Calculated properties

Hf2NiAl3 [R-3m]; DFT-r2SCAN; volume per atom: 16.1 Å³/atom
ErPtSn [P-62m]; DFT-r2SCAN; volume per atom: 21.2 Å³/atom
TiN; r2SCAN+rVV10; volume per atom: 9.4 Å³/atom [expt.: volume = 9.51 Å³/atom (diffraction)]
Mn6FeCo5 [Immm]; DFT-r2SCAN; volume per atom: 11.8 Å³/atom
CeGa2Al2 [I4/mmm]; DFT-r2SCAN; volume per atom: 19.8 Å³/atom
HgIn2O4 [Fd-3m]; r2SCAN+rVV10; volume per atom: 14.1 Å³/atom
AlSe [R3m]; DFT-r2SCAN; volume per atom: 26.1 Å³/atom
Ag2O3 [Fdd2]; HSEsol; volume per atom: 12.2 Å³/atom [expt.: volume = 12.36 Å³/atom (diffraction)]
Ca2Pt2Ge [C2/c]; DFT (LDA); volume per atom: 19.9 Å³/atom
wurtsalt ZnZrN2 [P3m1]; r2SCANh; volume per atom: 12.2 Å³/atom
FeB-type TiSi; DFT-r2SCAN; volume per atom: 14.7 Å³/atom
ordered PbHf0.125Ti0.875O4 [Fmm2]; DFT-HSE06; volume per atom: 12.1 Å³/atom
ordered ZnSe0.875S0.125 [F-43m]; r2SCAN+rVV10; volume per atom: 22.0 Å³/atom
antifluorite K2O [Fm-3m]; r2SCAN+rVV10; volume per atom: 21.1 Å³/atom [expt.: volume = 22.22 Å³/atom (diffraction)]
TmCoGe [Pnma]; DFT-PBEsol; volume per atom: 16.2 Å³/atom
Pd48AlP15 [Cm]; DFT-r2SCAN; volume per atom: 14.7 Å³/atom
Pu2Al3Ge3 [Pmmm]; r2SCAN+rVV10; volume per atom: 18.7 Å³/atom
ordered Mg0.5Zn0.5Se [R3m]; DFT-HSE06; volume per atom: 24.8 Å³/atom
Li5Ni3Sn2O10 [P1]; r2SCAN+U; volume per atom: 9.4 Å³/atom
HfZr2Rh3 [Immm]; r2SCAN+rVV10; volume per atom: 17.7 Å³/atom
MgHgCd2Te4 [I-4]; r2SCAN+rVV10; volume per atom: 34.3 Å³/atom
LiPuGa4 [P-6m2]; r2SCAN+rVV10; volume per atom: 18.5 Å³/atom
Pr2BiVO8 [I-4m2]; DFT-r2SCAN; volume per atom: 16.1 Å³/atom
LaScPt [P4/nmm]; r2SCAN+rVV10; volume per atom: 24.6 Å³/atom
NaGa4 [I4/mmm]; r2SCAN+rVV10; volume per atom: 19.3 Å³/atom [expt.: volume = 20.17 Å³/atom (diffraction)]
Lu15ScO16Se8 [Cm]; r2SCANh; volume per atom: 16.1 Å³/atom
Cs2Pd3S4 [Fmmm]; DFT-r2SCAN; volume per atom: 27.0 Å³/atom [expt.: Cs2Pd3S4 (C2/m): volume = 25.94 Å³/atom (diffraction)]
NiAl7Ru8O32 [P-1]; DFT-r2SCAN; volume per atom: 9.8 Å³/atom
PbMg15Ge8Si8N32 [P1]; r2SCANh; volume per atom: 11.2 Å³/atom
Ag16Zn8GeSi7Se32 [I-4]; r2SCANh; volume per atom: 24.2 Å³/atom
half-Heusler MgNiSb; DFT-r2SCAN; volume per atom: 18.3 Å³/atom
AgMg8Al15O32 [R-3m]; DFT-r2SCAN; volume per atom: 9.6 Å³/atom